[DFT-r2SCAN] NaBa2ReH6 [Fm-3m]: D_calc = 5.94 g cm⁻³, formation energy with respect to competing phases = 38 meV per atom, cohesive energy = 3.11 eV atom⁻¹
[DFT-r2SCAN] GdAuTl [F-43m]: elastic shear modulus = 17 GPa, E = 46 GPa
[r²SCAN+U] Pb2FeTaO6 [Amm2]: D_calc = 9.46 g cm⁻³, formation energy with respect to competing phases = 25 meV per atom
[r²SCAN+rVV10] TlSbSe2 [P21/c]: D_calc = 6.64 g cm⁻³, cohesive energy = 2.99 eV atom⁻¹
[r²SCAN+U] NiCoPt2O6 [R3]: bulk modulus = 220 GPa
[DFT-r2SCAN] MgAlF5 [Immm]: E_form = -3.81 eV atom⁻¹
[r²SCAN+rVV10] MgPSe3 [R-3]: D_calc = 4.06 g cm⁻³, formation energy with respect to competing phases = -94 meV per atom, cohesive energy = 3.42 eV atom⁻¹
[r²SCAN+rVV10] LiMn4AsTe3 [Pmmn]: E_form = -0.54 eV atom⁻¹
[r²SCAN+U] AgMnF4 [P21/c] (remark: the magnetic order is undecided): max. atomic moment = 3.32 μ_B, saturation magnetization = 0.60 T, energy of the lowest non-ferromagnetic order relative to the ferromagnetic state = 0.0 meV per magnetic atom
[DFT-r2SCAN] KLiP2O6 [C2]: magnetization M = 0.00 μB/atom
[DFT-r2SCAN] Gd2Ni3B6 [Cmmm]: D_calc = 7.87 g cm⁻³, formation energy with respect to competing phases = 23 meV per atom, cohesive energy = 5.94 eV atom⁻¹, density of states at the Fermi level = 0.26 per eV per atom
[r²SCAN+rVV10] PdTeS [P3m1]: E_form = -0.29 eV atom⁻¹
[r²SCAN+rVV10] Co2PtS3 [P-4m2]: D_calc = 6.37 g cm⁻³, formation energy with respect to competing phases = 29 meV per atom, cohesive energy = 4.70 eV atom⁻¹
[r²SCAN+rVV10] BaMoO3(SeO3) [P21/c]: E_form = -2.14 eV atom⁻¹
[DFT-r2SCAN] CeReB2 [Pnma]: bulk modulus = 207 GPa
[r²SCANh] TlIO3 [R3m]: magnetization M = 0.00 μB/atom
[DFT-r2SCAN] Co5Se4 [P4mm]: volume per atom = 17.8 Å³/atom
[DFT-r2SCAN] CaBiO2I [I4mm]: volume per atom = 21.5 Å³/atom
[DFT-r2SCAN] NaTa2Se6 [C2/m]: volume per atom = 26.8 Å³/atom
[DFT-PBE] Hf3Ru3SiP2 [P-62m]: volume per atom = 15.3 Å³/atom
[DFT-r2SCAN] ZrVSb [I4/mmm]: magnetization M = 0.00 μB/atom
[r²SCAN+U] MnV3O4 [I4/mmm]: volume per atom = 10.2 Å³/atom
[DFT-PBE] CeGa2 [P6/mmm]: volume per atom = 22.5 Å³/atom
[r²SCAN+U] MoP2O7 [C2]: volume per atom = 12.1 Å³/atom [observed: MoP2O7 (Pa-3): volume 12.53 Å³/atom (diffraction)]
[DFT-r2SCAN] CsCl-type CaO: volume per atom = 12.2 Å³/atom [observed: CaO (Fm-3m): volume 13.92 Å³/atom (298 K, diffraction)]
[r²SCAN+rVV10] KVO3 [Pbcm]: elastic shear modulus = 15 GPa, E = 39 GPa
[r²SCAN+rVV10] MgPdBr6 [Pnn2]: E_form = -0.76 eV atom⁻¹
[r²SCAN+U] CsFe(SO4)2 [P-3m1]: magnetization M = 0.00 μB/atom
[DFT-HSE06] SrGe3As2O12 [P-3]: volume per atom = 10.8 Å³/atom
[DFT-HSE06] PbHgF4 [I41/amd]: theoretical E_gap = 3.90 eV
[DFT-r2SCAN] LuCu6O8Cl [Fm-3m]: D_calc = 6.26 g cm⁻³, formation energy with respect to competing phases = -42 meV per atom, cohesive energy = 4.52 eV atom⁻¹, density of states at the Fermi level = 0.12 per eV per atom
[DFT-HSE06] BeHfN2 [P3m1]: theoretical min. direct gap = 3.88 eV